Computed values

formula & symmetry & system & observed & functional & remark & result \\
\hline
polar orthorhombic HfO$_{2}$ & Pca2$_{1}$ & uniaxial strain ε = -3% along [010] & unstrained HfO2 (phase not stated): thermal conductivity 1.7 W/(m K) (298 K, typical insulator ceramic, specific gravity 9.0) & DFT (r2SCAN) & - & lowest optical phonon at the zone centre (negative if imaginary) 129.3 cm⁻¹; mean lattice thermal conductivity at 300 K 11.74 W/(m K); mean lattice thermal conductivity at 300 K with a single isotope of each element 11.78 W/(m K) \\
Ba2Zn & I4/mcm & - & - & DFT-PBEsol & - & resistivity times mean free path, ρλ (in the basal plane) 21.35 10⁻¹⁶ Ω m²; resistivity times mean free path, ρλ (along c) 17.81 10⁻¹⁶ Ω m²; Poisson's ratio (Hill average) 0.306; longitudinal speed of sound in a polycrystal 2.352 km/s; transverse speed of sound in a polycrystal 1.244 km/s; elastic Debye temperature 120.9 K \\
orthorhombic GaAl$_{2}$B$_{2}$N$_{5}$ & Imm2 & - & - & DFT (r2SCAN) & doubtful & hole mass (harmonic mean over directions) 0.683 m_e \\
monoclinic Cs$_{2}$PbZn$_{2}$O$_{4}$ & C2/m & - & - & DFT (r2SCAN) & - & volume 18.9 Å³/atom \\
tetragonal AgAuCdGeTe4 & I-4, tetragonal & - & - & hybrid DFT (HSE06) & doubtful: it includes the strain energy of another functional's geometry & formation energy -0.24 eV/atom \\
triclinic Ag$_{2}$GaBSSe$_{3}$ & P1 & +1% biaxial strain parallel to (001) & - & DFT (r2SCAN) & - & lowest optical phonon at the zone centre (negative if imaginary) 31.74 cm⁻¹; mean electronic relative permittivity 7.615; long-wavelength refractive index (mean over directions) 2.760 \\
monoclinic ordered Cd$_{0.25}$Hg$_{0.5}$Zn$_{0.25}$Te$_{0.5}$S$_{0.5}$ & Cm & - & - & hybrid DFT (HSE06) & - & volume 28.7 Å³/atom \\
Pd3Se2 & R32 & - & - & TM & - & volume 18.4 Å³/atom \\
orthorhombic YC$_{2}$ & Fmmm & - & YC2 (I4/mmm): volume 13.95 Å³/atom (diffraction) & hybrid DFT (HSE06) & - & volume 13.8 Å³/atom \\
rhombohedral Hf$_{2}$SnS$_{3}$Se$_{3}$ & R3 & - & - & rVV10 & - & lowest optical phonon at the zone centre (negative if imaginary) 47.47 cm⁻¹ \\
tetragonal Li$_{3}$UO$_{4}$ & I4/mmm & +3% axial strain along [100] at fixed cross-section & - & hybrid DFT (HSE06) & - & theoretical band gap 3.46 eV \\
rhombohedral ordered Mg$_{0.5}$Zn$_{0.5}$S & R3m & - & - & DFT (r2SCAN) & - & volume 21.0 Å³/atom \\
hexagonal Ni$_{3}$In$_{2}$Sn & P6/mmm & - & - & DFT (r2SCAN) & - & phonon-limited resistivity at 300 K 9.2 μΩ cm \\
orthorhombic Sn$_{4}$PbS$_{2}$Se$_{3}$ & Imm2 & under 3 GPa & - & HISS & - & volume 25.1 Å³/atom \\
rhombohedral Bi2Se3 & R-3m & +2.4% uniaxial strain along [11-20] & - & r²SCAN+D3(BJ) & - & energy relative to the unstrained cell 3.265 meV/atom; uniaxial stress, positive in tension 1.498 GPa \\
tetragonal Fe$_{3}$Cu$_{4}$Ga & P4/mmm & - & - & HISS & doubtful: the cell isn't fully relaxed & density of states within about 0.2 eV of the Fermi level 0.295 states/eV per atom; spin polarisation near the Fermi level -25.40 %; largest spin moment on one atom 3.422 μB \\